First-principles data

GW (G₀W₀@LDA) predicts that ordered In0.5Al0.5Sb (P3m1) (under +3.6% shear between [11-20] and [0001]) has a computed minimum direct band gap of 0.795 eV.

HSE06 gives CsBr2F (P4/mmm) a computed minimum direct band gap of 3.219 eV.

GGA-PBE predicts that BaCaTi2O6 (P4/mmm) (-2.4% biaxial strain in the (110) plane, other dimensions held) has a computed minimum direct band gap of 2.125 eV.

GGA-PBEsol gives TiSiC2 (P3m1) a computed minimum direct band gap of 0.809 eV.

HSE06@PBE gives orthorhombic Ba2SiO4 (at a pressure of 2 GPa) a computed minimum direct band gap of 6.679 eV.

HSE06@PBE gives ordered CdSe0.25Te0.75 (Pmm2) (under biaxial strain of -3% in the (100) plane) a computed minimum direct band gap of 1.167 eV.

HSE06@PBE gives Cd6S3Se2Te (Cm) (uniaxial [001] strain of -1%) a computed minimum direct band gap of 1.320 eV.

HSE06 predicts that ordered Al0.5Ga0.5N (P3m1) has a computed minimum direct band gap of 4.007 eV.

LDA (VWN) predicts that WMoSe4 (P-3m1) has a computed minimum direct band gap of 1.272 eV. In experiments on WMoSe4 (alloy, P63/mmc), the smallest direct gap is 1.6 eV (80 K, reflectance).

rSCAN gives ZrLuNO2 (Pmma) a computed minimum direct band gap of 1.655 eV.

HSE06@PBE predicts that Al5Ga3N8 (P-4) (-3.6% biaxial strain in the (100) plane) has a computed minimum direct band gap of 4.428 eV.

r²SCAN gives ordered W0.5Mo0.5S2 (P-6m2) (under biaxial strain of +2.4% in the (0001) plane) a computed minimum direct band gap of 1.374 eV. Experiment gives unstrained W0.5Mo0.5S2 (alloy, P63/mmc) a smallest direct gap of 1.86 eV (300 K, A exciton transition energy, exciton binding not added).

GW (G₀W₀@PBE) gives hexagonal CdSe a computed minimum direct band gap of 1.329 eV. Experimentally, it has a band gap of 1.73 eV (bulk).

LDA predicts that ordered Sn0.5Ge0.5S (Cm) has a computed minimum direct band gap of 0.443 eV.

PBE0@PBE predicts that Al5YN6 (P-3m1) (at a pressure of 12 GPa) has a computed minimum direct band gap of 3.087 eV.

GGA-PBE predicts that ordered Mg0.5Zn0.5O (P4/mmm) (under biaxial strain of +3% in the (001) plane) has a computed minimum direct band gap of 2.321 eV. When Mg0.5Zn0.5O (alloy, P63mc) is measured, the band gap is 4.5 eV (film).

PBE0@PBE predicts that zinc blende ZnS (F-43m) has a computed minimum direct band gap of 4.286 eV. In experiments on ZnS (F-43m), the band gap is 3.67 eV (cubic, 298 K).

HSE06@PBE predicts that α-AlLiO2 (R-3m) (uniaxial [0001] strain of -1%) has a computed minimum direct band gap of 8.186 eV.

HSE06@PBE gives ordered In0.5Ga0.25Al0.25N (P3m1) ((0001)-plane biaxial strain: +1.6%, cell clamped out of plane) a computed minimum direct band gap of 1.451 eV.

HSE06 gives Y2Hf2O5Se2 (I4/mmm) (at 4 GPa) a computed minimum direct band gap of 2.939 eV.

HSE06 gives beta-Si3N4 (under biaxial strain of +1.2% in the (0001) plane) a computed minimum direct band gap of 6.096 eV. Measurements on unstrained Si3N4 (γ, spinel, Fd-3m) find a band gap of 5.05 eV.

GGA-PBEsol predicts that ordered In0.75Al0.25P0.75As0.25 (Aem2) (uniaxial [010] strain of -0.5%) has a computed minimum direct band gap of 0.830 eV.

PBE+D3 predicts that zinc-blende CdS (F-43m) has a computed minimum direct band gap of 1.273 eV. Measurements on CdS (F-43m) find a band gap of 2.41 eV (cubic).

optB88-vdW gives ordered Zr0.25Hf0.75O2 (P-4m2) (keeping the ZrTi3O8 lattice) a computed minimum direct band gap of 4.385 eV.

GGA-PBE predicts that ordered BaZr0.5Ti0.5O3 (P4/mmm) (under biaxial strain of -1.5% in the (110) plane) has a computed minimum direct band gap of 2.365 eV.

PBE0 predicts that zinc-blende InP (F-43m) has a computed minimum direct band gap of 2.009 eV. Experimentally, InP (F-43m) has a band gap of 1.35 eV (sphalerite, at Γ).

GGA-PBEsol predicts that Ga2HgS4 (Ama2) (under biaxial strain of -1.2% in the (001) plane) has a computed minimum direct band gap of 0.585 eV. In experiments on unstrained Ga2HgS4 (I-4), the smallest direct gap is 2.84 eV.

HSE06@PBE gives rock-salt KF (at a pressure of 10 GPa) a computed minimum direct band gap of 9.447 eV. In experiments on KF (rock salt, Fm-3m) at ambient pressure, the band gap is 10.8 eV (mostly low-temperature values).

GGA-PBE gives Au3AgO2 (R-3m) (under biaxial strain of +1.5% in the (0001) plane) a computed minimum direct band gap of 1.119 eV.

HSE06@PBE predicts that smithsonite (ZnCO3) (at a pressure of 20 GPa) has a computed minimum direct band gap of 7.041 eV.

PBE+D3(BJ)+SOC gives 2H-SnS2 (P-3m1) (under biaxial strain of -2.4% in the (0001) plane) a computed minimum direct band gap of 1.876 eV. In the lab, unstrained SnS2 (P-3m1) shows a smallest direct gap of 2.88 eV (optical measurement).

PBE0@PBE gives ZnSe (P63mc) (keeping the ZnS lattice) a computed minimum direct band gap of 3.925 eV. As measured, unstrained ZnSe (wurtzite, P63mc) has a band gap of 2.83 eV.